DFT results

## Ruddlesden-Popper Sr₂MnO₄, +2.4% isotropic strain within the (100) plane
GGA-PBEsol results
remark: not the ground state
volume: 13.0 Å³/atom
expt.: unstrained Sr2MnO4 (I4/mmm): volume = 12.80 Å³/atom (diffraction)

## Ti₆CSb (R3̄)
HISS+SOC results
calculated band gap E_g: 0.00 eV